Simulation summary

Compound & Space group & Method & Result & expt. \\
\hline
Cu2SnS3 & Imm2 & r²SCAN & V/N 20.0 Å^3/atom & Cu2SnS3 (Cc): volume 20.11 Å³/atom (diffraction) \\
Ba2Li2CoO2Se2 & I4/mmm & PBEsol & density of states within about 0.2 eV of the Fermi energy 0.288 states/eV per atom; electron spin polarization in an energy window around E_F -77.62 %; isotropic shear modulus μ (Hill approximation) 38.07 GPa; polycrystalline Young's modulus (Hill) 95.07 GPa; elastic stiffness coefficient c11 111.2 GPa; elastic stiffness coefficient c12 44.38 GPa & - \\